Simulation summary

Q: What does DFT (PBEsol) give for Al5Co2MnNi2 [P4/mmm]?
A: The crystal density is 6.033 g cm⁻³, the average nearest-neighbor distance is 2.465 Å, the a-axis length is 2.818 Å, the lattice constant c is 14.73 Å and the mean distance between the aluminum site and the 14 closest atoms is 2.643 Å.

As measured, Si0.5Ge0.5 (alloy, amorphous) has an optical gap of 1.43 eV (film, hydrogenated a-Si,Ge:H, about 50 at.% Ge, magnetron sputtered, Tauc plot).
Task: estimate the r2SCAN meta-GGA result for ordered Si0.5Ge0.5 [Pm, no. 6] (under uniaxial strain of +1.6% in the [010] direction).
Answer: computed energy gap 0.37 eV

Q: What does DFT (PBEsol) give for Al3Cu3Ru4 [C2/m, no. 12] (+1.5% isotropic strain within the (001) plane)?
A: The cell volume per atom is 13.0 Å^3/atom.

Q: What does DFT (PBE) give for ordered In1.25Ga0.75O3 [P1, no. 1] (-1% isotropic strain within the (001) plane)?
A: The d_max from In to its first coordination shell is 2.487 Å and the perpendicular strain ε_⊥ along the (001) normal is 1.246 %.

Q: What does DFT-LDA give for In3P2Sb [P3m1, no. 156] (-2% isotropic strain within the (0001) plane)?
A: The computed energy gap is 0.00 eV.

Task: estimate the DFT (PBEsol) result for AuBaTeF [P4/nmm, no. 129].
Answer: formation energy from the elements -1.90 eV/atom

Task: estimate the DFT-LDA result for InCu2ScO4 [C2/m, no. 12].
Answer: B_0 150 GPa

Task: estimate the DFT-LDA result for a 2D sheet of ordered InTe0.5Se0.5 (strained -3% along both in-plane axes) (remark: doubtful).
Answer: ionization potential 5.31 eV

When unstrained Al3Mo (Cm) is measured, the volume is 15.11 Å³/atom (diffraction).
Task: estimate the DFT (PBEsol) result for Al3Mo [I4/mmm, no. 139] (under uniaxial strain of +0.8% in the [110] direction).
Answer: cell volume per atom 14.9 Å^3/atom

Task: estimate the DFT (PBEsol) result for CaH12O6Br2 [P321, no. 150] (under uniaxial strain of -1% in the [0001] direction) (remark: without LO-TO splitting).
Answer: maximum zone-center phonon frequency (no LO-TO splitting) 3513 cm-1

Task: estimate the DFT-LDA result for ScGa2AlO6 [Cm].
Answer: B_0 174 GPa

Q: What does DFT (PBE) give for Bi2CoHf6 [P-62m, no. 189] (-3% isotropic strain within the (0001) plane)?
A: The cell volume per atom is 20.9 Å^3/atom.